brownmillerite Ca2Al2O5 by r²SCAN+rVV10 → bulk modulus B 159 GPa
molybdenum nickel phosphide (Mo2Ni6P3) (space group Pmmn) by r²SCAN → bulk modulus B 239 GPa
MnFe2Co3 (space group P4/mmm) by r²SCAN → bulk modulus B 207 GPa
Hg2Si2Sb3P (space group C2) by r²SCAN+rVV10 → bulk modulus B 60 GPa
MnO2 (space group Fd-3m) by r²SCAN+U → bulk modulus B 112 GPa; vs expt.: MnO2 (pyrolusite, P42/mnm): bulk modulus 260 GPa (isothermal)
lanthanum gadolinium oxide (La2GdO3) (space group P-3m1) by r²SCAN → bulk modulus B 135 GPa
full-Heusler Fe2TaGa by r²SCAN → bulk modulus B 160 GPa
GdCoGe2 (space group Cmcm) by r²SCAN → bulk modulus B 110 GPa
brannerite-type CoV2O6 by r²SCAN+U → bulk modulus B 60 GPa
Nb15C8As (space group Cm) by r²SCAN → bulk modulus B 196 GPa
CaPd4Ga6 (space group P-6m2) by r²SCAN → bulk modulus B 111 GPa
AgZn3InS5 (space group P1) by r²SCAN+rVV10 → bulk modulus B 73 GPa
CuFeO3 (space group R-3) by r²SCAN+U+rVV10 → bulk modulus B 213 GPa
AgIn15Se16S8 (space group P1) by r²SCAN+rVV10 → bulk modulus B 16 GPa
Sr3PbZr4(AsO4)8 (space group C2) by PBEsol → bulk modulus B 46 GPa
yttrium tungsten oxide (Y2W2O7) (space group C2/m) by r²SCAN+U → bulk modulus B 194 GPa
yttrium boride (YB6) (space group Pm-3m) by r²SCAN+rVV10 → bulk modulus B 181 GPa; vs expt.: bulk modulus 165.9 GPa (cubic CaB6-type, 300 K, synchrotron X-ray diffraction in diamond anvil cell)
LaFeRhSi2 (space group P4/nmm) by r²SCAN → bulk modulus B 117 GPa
palladium selenide (Pd3Se2) (space group R32) by r²SCAN+rVV10 → bulk modulus B 105 GPa
intermetallic Mg2Rh3Bi (space group P-3m1) by r²SCAN → bulk modulus B 140 GPa
cerium iron oxide (Ce2FeO5) (space group Pnma) by r²SCAN → bulk modulus B 144 GPa
HfSe5 (space group Cmcm) by r²SCAN+rVV10 → bulk modulus B 31 GPa
intermetallic Er6Cu16Al7 (space group Fm-3m) by r²SCAN → bulk modulus B 106 GPa
intermetallic MnNi2 (space group P4/mmm) by r²SCAN → bulk modulus B 176 GPa